Simulation summary

## 2H-SiC (P63mc)
GFN1-xTB (tight binding) results
remark: without LO-TO splitting
highest zone-center phonon: 712 cm-1
expt.: SiC (3-layer polytype, F-43m): highest zone-centre phonon = 795 cm⁻¹ (Raman)

## Be3CdO4 (Pm), +3% biaxial strain in the (001) plane, other dimensions held
CHGNet 0.3.0 (machine-learned potential) results
energy relative to the unstrained cell: 15.67 meV/atom
mean in-plane stress, positive in tension: 7.823 GPa

## CuLu2S4 (I4/mmm, tetragonal)
DFT-PBEsol results
volume: 19 Å³/atom

## HfNbC2 (P4/mmm), -0.8% biaxial strain in the (100) plane
DFT-PBE results
density of states within about 0.2 eV of the Fermi level: 0.300 states/eV per atom
mean Fermi velocity: 7.065 10⁵ m/s
energy relative to the unstrained cell: 2.978 meV/atom
mean in-plane stress, positive in tension: -4.867 GPa

## Ge2CO6 (C2), on the lattice of Si2CO6
PBE+rVV10L results
computed band gap: 4.0 eV

## ilmenite-type manganese metagermanate (R-3, rhombohedral), [0001] axis strained uniaxially by +2%
DFT-PBEsol results
largest spin moment on one atom: 4.279 μB
energy relative to the unstrained cell: 2.408 meV/atom
uniaxial stress, positive in tension: 3.889 GPa
expt.: unstrained MnGeO3 (R-3): ordered moment = 4.6 μB (for Mn, 4.2 K, time-of-flight neutron powder diffraction)

## CaGa2Sb2 (R-3m)
DFT-PBE results
density: 4.878 g/cm³
mean distance to the nearest neighbour: 2.739 Å
lattice constant a: 4.349 Å
lattice constant c: 26.38 Å
mean distance from the Sb site to its 3 nearest neighbours: 2.738 Å

## calcite-type zinc carbonate
DFT-PBEsol results
electron effective mass: 0.67 m_e